{"compound": "cubic CsSnCl3", "method": "WC", "calculated band-gap energy [eV]": 0.54, "experimental value": "band gap = 2.83 eV (cubic perovskite, powder, 300 K, UV-visible diffuse reflectance)"}
{"compound": "LiAlCo4Se8", "space_group": "#216", "method": "PBEsol", "a-axis lattice constant [Å]": 10.06, "density [g/cm3]": 5.882, "avg. NN distance rNN [Å]": 2.365}
{"compound": "GeSi3C3Sn", "space_group": "#6", "system": "+1.5% uniaxial strain along [001], other dimensions held", "method": "r2SCAN", "density of states within about 0.4 eV of the Fermi energy [states/eV per atom]": 0.075, "strain energy per atom [meV atom⁻¹]": 3.058, "σ_uniaxial (tensile > 0) [GPa]": 4.701}
{"compound": "Ga5AlAs6", "space_group": "Cm", "system": "+0.5% biaxial strain in the (001) plane", "method": "GFN1-xTB (tight binding)", "strain energy per atom [meV atom⁻¹]": 0.345, "mean in-plane normal stress in the tension-positive convention [GPa]": 0.466}
{"compound": "Pb2SnTiO6", "space_group": "#25", "system": "on the lattice of Ba2SnTiO6", "method": "HSE06", "calculated band-gap energy [eV]": 3.06}
{"compound": "TaMnB2", "space_group": "#38", "system": "+1.5% biaxial strain in the (010) plane", "method": "MACE-MPA-0 (machine-learned potential)", "remark": "doubtful: it relaxed to a cell whose proportions differ from the given one's by over 8%", "V/N [Å³ per atom]": 9.9}
{"compound": "Al5As4Sb", "space_group": "#119", "system": "-0.5% biaxial strain in the (001) plane", "method": "PBEsol", "strain along the (001) plane normal [%]": 0.511}
{"compound": "AgCu2Ge", "space_group": "#6", "method": "SevenNet-l3i5 (machine-learned potential)", "V/N [Å³ per atom]": 14.7}
{"compound": "CoPt3Al6", "space_group": "#156", "method": "PBE", "density of states within about 0.2 eV of the Fermi energy [states/eV per atom]": 0.327}
{"compound": "LiH", "space_group": "#225", "system": "+3% uniaxial strain along [110], other dimensions held", "method": "HSE06@PBE", "calculated band-gap energy [eV]": 3.85}
{"compound": "β-GaSe", "space_group": "#194", "system": "at 1.5 GPa", "method": "PET-OMAD-S+D3(BJ) (machine-learned potential)", "V/N [Å³ per atom]": 22.2, "experimental value": "GaSe (P63/mmc) at ambient pressure: volume = 24.13 Å³/atom (diffraction)"}
{"compound": "Pd2Au3In2Ge3", "space_group": "#10", "method": "PBEsol", "density [g/cm3]": 11.21, "avg. NN distance rNN [Å]": 2.657, "a-axis lattice constant [Å]": 6.421, "b lattice parameter [Å]": 2.898, "cell parameter along the c axis [Å]": 10.07, "β angle of the conventional unit cell [degrees]": 98.33}
{"compound": "YNi2Si2", "space_group": "#139", "system": "+2% uniaxial strain along [001]", "method": "PBE", "density of states within about 0.2 eV of the Fermi energy [states/eV per atom]": 0.675, "strain energy per atom [meV atom⁻¹]": 2.832, "σ_uniaxial (tensile > 0) [GPa]": 2.910}
{"compound": "WMo2", "space_group": "#164", "system": "-1.5% uniaxial strain along [0001]", "method": "EAM (force field)", "minimum optical phonon frequency ω_min at the Γ point (imaginary modes negative) [cm-1]": 156.1}
{"compound": "LiCuMn2O4", "space_group": "#2", "system": "-3.6% biaxial strain in the (001) plane", "method": "PET-OMat-S (machine-learned potential)", "remark": "doubtful: the cells may differ in a second way, such as a distortion that only some of them made, so their differences needn't come from the stated change", "V/N [Å³ per atom]": 11.2}
{"compound": "SnGeSi6", "space_group": "#111", "system": "+0.75% uniaxial strain along [110]", "method": "PBE", "minimum optical phonon frequency ω_min at the Γ point (imaginary modes negative) [cm-1]": 84.22}
{"compound": "Ge4Si5C5", "space_group": "#8", "system": "-2.4% uniaxial strain along [100]", "method": "PBE", "density of states within about 0.4 eV of the Fermi energy [states/eV per atom]": 0.154}
{"compound": "MoTiCr2N4", "space_group": "#10", "method": "PBE", "total magnetic moment per atom [μ_B/atom]": 0.50}
{"compound": "SnHfO3", "space_group": "#148", "system": "+1.5% biaxial strain in the (0001) plane", "method": "rev-vdW-DF2", "conduction-band effective mass [m_0]": 0.99}
{"compound": "HgCo3Mn4O12", "space_group": "#204", "method": "r2SCAN", "total magnetic moment per atom [μ_B/atom]": 1.05}
{"compound": "Mg2Bi2O7", "space_group": "#12", "method": "SevenNet-0 (machine-learned potential)", "minimum optical phonon frequency ω_min at the Γ point (imaginary modes negative) [cm-1]": -125.2}
{"compound": "EuCo4Al", "space_group": "#191", "method": "PBE+U", "total magnetic moment per atom [μ_B/atom]": 0.36}
{"compound": "GeC2O6", "space_group": "#21", "method": "HSEsol", "calculated band-gap energy [eV]": 5.80}
{"compound": "Mg3NiSi2O8", "space_group": "#26", "method": "SevenNet-l3i5 (machine-learned potential)", "V/N [Å³ per atom]": 10.6}